DFT results

## Mn4SeTe3 (space group P4mm), +0.5% biaxial strain in the (001) plane
PBE results
net magnetization: 0.0 μB/atom

## K2CoGaF7 (space group Imma, #74)
PBE+U results
mean atomic volume: 15 A^3/atom

## RhNiCu (space group I4mm, #107)
PBE results
unit-cell parameter a: 2.650 Å
unit-cell edge length c: 10.68 Å
ρ: 9.977 g/cm^3
average nearest-neighbor distance ⟨dNN⟩: 2.542 Å
shortest Rh nearest-neighbour distance: 2.559 Å
first-shell Rh bond distance (max.): 2.660 Å

## Mg2Cd4ZnHgTe8 (space group Imm2), +2% biaxial strain in the (001) plane
PBE results
unit-cell parameter a: 9.434 Å
unit-cell edge length b: 9.440 Å
unit-cell edge length c: 12.73 Å
ρ: 5.229 g/cm^3
average nearest-neighbor distance ⟨dNN⟩: 2.806 Å
shortest Te nearest-neighbour distance: 2.732 Å

## cubic scandium nitride
revTPSS results
near-Fermi-level density of states (DOS, window half-width ≈ 0.2 eV): 0.023 states/eV per atom

## Ba2CaTi3O9 (space group Cmm2, #35)
MACE-MPA-0 (machine-learned potential) results
min. optical phonon freq. at Γ (imag. as negative): 83.55 1/cm

## PdAu (space group R-3m, #166)
PBEsol results
mean atomic volume: 16 A^3/atom

## Zr3CoNi4Si4 (space group Pm, #6)
PET-OMat-S (machine-learned potential) results
E_f: -0.7 eV per atom

## SnSi2 (space group Fm-3m, #225)
PBEsol results
E_f: 0.7 eV per atom

## CuPdAgIn (space group F-43m, #216)
PBE results
density of states at the Fermi level: 0.340 states/eV per atom
avg. Fermi velocity vF: 10.85 10⁵ m/s

## WC-type niobium nitride, (11-20)-plane biaxial strain: +0.75%
PBE results
mean atomic volume: 11 A^3/atom
expt.: unstrained NbN (P-6m2): volume 10.44 Å³/atom (diffraction)

## NaMnBi (space group P4/nmm, #129), (110)-plane biaxial strain: +1.5%
PBE0 results
calculated direct band gap: 1.683 eV
maximum site-projected spin moment: 4.348 μB
expt.: unstrained NaMnBi (P4/nmm): ordered moment 4.5 μB (for Mn, give or take 0.1, at 16 K, by neutron diffraction)

## La2Zn3Sb4 (space group P-43m, #215), pressure: 1 GPa
PBEsol results
calculated direct band gap: 0.699 eV

## Sb2RuAlO6 (space group C2/m)
PET-OMat-S (machine-learned potential) results
mean atomic volume: 12 A^3/atom

## bcc silver
PBEsol+SOC results
mean atomic volume: 17 A^3/atom
expt.: Ag (Fm-3m): volume 17.06 Å³/atom (diffraction)

## ordered Sn0.5Ge0.5 (space group P3m1, #156)
PET-OMat-S (machine-learned potential) results
polycrystalline shear modulus in the Voigt-Reuss-Hill approximation: 24.64 GPa
Young's modulus E in the Hill approximation: 61.79 GPa
single-crystal elastic constant C11: 74.40 GPa
single-crystal elastic constant C12: 27.15 GPa
single-crystal elastic constant C13: 20.68 GPa
single-crystal elastic constant C33: 91.36 GPa

## w-BN (space group P63mc), +1.5% biaxial strain in the (0001) plane, other dimensions held
PET-OMAD-S (machine-learned potential) results
remark: without LO-TO splitting
highest-frequency Γ mode without LO–TO splitting: 1099 1/cm
expt.: unstrained BN (hexagonal, AA' stacking, P63/mmc): highest zone-centre phonon 1366 cm⁻¹ (Raman spectroscopy)

## Al3BP4 (space group P-43m)
LDA results
remark: without LO-TO splitting
highest-frequency Γ mode without LO–TO splitting: 590 1/cm

## Pb5Si3C2 (space group Cm)
LDA results
remark: doubtful: it includes the strain energy of another functional's geometry
E_f: 0.5 eV per atom

## berlinite (aluminum phosphate), pressure: 15 GPa
PBEsol results
directional harmonic mean hole mass ⟨1/mh*⟩⁻¹: 3.078 m_e

## InGaO3 (space group R3c, #161), (0001)-plane biaxial strain: -1.5%
PBEsol results
CBM effective mass: 0.19 m_e

## ordered Ba0.5Sr0.5HfO3 (space group P4/mmm, #123)
r2SCAN results
CBM effective mass: 0.48 m_e

## HfSSe (space group C2/m, #12), [010], [100] shear strain component = +2.4%
rev-vdW-DF2 results
remark: without LO-TO splitting
highest-frequency Γ mode without LO–TO splitting: 306 1/cm

## ordered Cd0.2Mg0.8S0.8Te0.2 (space group R3m, #160)
PBE results
E_f: -1.2 eV per atom